Simulation summary

| Crystal | Symmetry | System | Method | Remark | Result | experiment |
|---|---|---|---|---|---|---|
| BaLi2O4Si | I-42m | - | PBEsol | - | mean atomic volume 12 Å3/atom | BaLi2O4Si (P63cm): volume = 12.55 Å³/atom (298 K, diffraction) |
| MnCdAl2 | I4/mmm | - | PBEsol | not the ground state | theoretical density 6.136 g/cc; average nearest-neighbor distance 2.738 Å; a 3.872 Å | - |
| Ag2Co7Ru3 | P3m1 | - | BEEF-vdW | - | density of states within about 0.4 eV of the Fermi energy 1.006 states/eV per atom; electron spin polarization in an energy window around EF -32.96 %; highest spin magnetic moment among all atomic sites 1.689 μ_B | - |
| Ag2MgSe4Te | Imma | under biaxial strain of +1% in the (010) plane | PBEsol | - | strain-induced change in total energy 1.076 meV/atom; average in-plane stress (tensile positive) 0.824 GPa | - |
| Ni5Si | P-62m | - | PBEsol | - | a 4.238 Å; unit-cell edge length c 3.989 Å; theoretical density 8.604 g/cc; average nearest-neighbor distance 2.442 Å | - |
| Os4Pt5 | I4/mmm | - | HSE06 | - | E_form 0.1 eV per atom | - |
| Al4As4HgS | R3m | using the HgGa4As4S cell parameters | HSE06 | - | theoretical minimum direct band gap 2.042 eV | - |
| CFSr | C2/m | under biaxial strain of -1.5% in the (001) plane | r²SCAN | - | electron band mass 0.87 m0 | - |
| C6H6IP | P21/m | at 1 GPa | r2SCAN+D3(BJ)-ATM | - | theoretical minimum direct band gap 3.017 eV | - |
| Al4B3P7 | Imm2 | - | r²SCAN | - | theoretical band-gap energy 1.0 eV | - |
| AgF6Rb2Tl | C2/m | +2% [100] uniaxial strain | M08-SO | - | theoretical minimum direct band gap 5.905 eV | - |
| Ge3H3O6Sc | R3m | - | vdW-DF-cx | doubtful: it includes the strain energy of another functional's geometry | E_form -1.4 eV per atom | - |
| Mn2N | Pnnm | under biaxial strain of +2% in the (001) plane | r²SCAN | - | density of states within about 0.2 eV of the Fermi energy 0.446 states/eV per atom; electron spin polarization in an energy window around EF 17.35 %; highest spin magnetic moment among all atomic sites 2.720 μ_B; strain-induced change in total energy 10.60 meV/atom; average in-plane stress (tensile positive) 8.401 GPa | unstrained Mn2N (orthorhombic, Pbcn): ordered moment = 1.6 μB (for Mn, 120 K) |
| SnS | - | sheet | PBEsol | - | ionization potential 4.5 eV | - |
| C5H10CdN4O4S2 | P212121 | at 4 GPa | r2SCAN+D4 | - | mean atomic volume 10 Å3/atom | - |
| Al2GaIn5Sb8 | Cm | under biaxial strain of +1% in the (001) plane | PBEsol | - | maximum first-shell Ga–neighbour separation r_max 3.358 Å; relative change in the (001) interplanar spacing -0.168 % | - |
| HgMgZr | P4/nmm | - | HSE06 | - | mean atomic volume 22 Å3/atom | - |
| AgAu9In2 | I4/mmm | I4/mmm configuration, 67% heteroatomic pairs | r²SCAN | - | theoretical band-gap energy 0.0 eV | - |
| ScTe4 | P4/mcc | - | rSCAN | doubtful | density of states within about 0.2 eV of the Fermi energy 0.356 states/eV per atom | - |
| Al2CoCuRh2Ti2 | P-4m2 | - | HSE06 | - | E_form -0.9 eV per atom | - |
| CuNb5 | P4/mmm | - | r2SCAN+rVV10 | - | mean atomic volume 17 Å3/atom | - |
| AlMn | P4/mmm | -2.25% [001] uniaxial strain | PBEsol | - | a 2.748 Å; unit-cell edge length c 3.360 Å; theoretical density 5.362 g/cc; average nearest-neighbor distance 2.569 Å; minimum first-shell distance around Mn 2.569 Å; maximum first-shell Mn–neighbour separation r_max 2.748 Å | unstrained AlMn (τ (L1_0), P4/mmm): density = 5.2 g/cm³; unstrained AlMn (τ, tetragonally distorted CsCl type, P4/mmm): a = 2.77, c = 3.54 Å |
| Ni2Sn3 | P-3m1 | - | MACE-MPA-0 (machine-learned potential) | - | E_form -0.1 eV per atom | - |
| InPtSi | P4/nmm | +1.5% [110] uniaxial strain | MACE-MPA-0 (machine-learned potential) | - | strain-induced change in total energy 0.897 meV/atom; uniaxial stress (+ tensile, − compressive) 1.013 GPa | - |